First-principles data

SbB₂N₃ (Cmcm, no. 63), at 4 gigapascals; rev-vdW-DF2; calculated minimum direct band gap 0.656 eV
diamond (C); GGA-PBEsol; calculated minimum direct band gap 5.542 eV; vs experimental value: smallest direct gap 7.3 eV (diamond)
ordered Ga₀.₅Al₀.₅N (P3m1, no. 156); GGA-PBEsol; calculated minimum direct band gap 2.844 eV
MgCdZn₂S₄ (P3m1, no. 156), (0001) plane strained biaxially by -1.5%; r²SCAN; calculated minimum direct band gap 2.176 eV
θ-Al₂O₃; revPBE; calculated minimum direct band gap 4.765 eV; vs experimental value: Al2O3 (R-3c): band gap 9.0 eV
Na2GeO3 (Cmc21), +2.25% biaxial strain in the (001) plane, other dimensions held; HSE06@PBE; calculated minimum direct band gap 4.920 eV
wurtzite MgTe; GGA-PBE; calculated minimum direct band gap 2.371 eV; vs experimental value: band gap 3.49 eV (β, wurtzite, direct)
ordered HfS₁.₅Se₀.₅ (P3m1, no. 156); PBE+D3(BJ); calculated minimum direct band gap 1.353 eV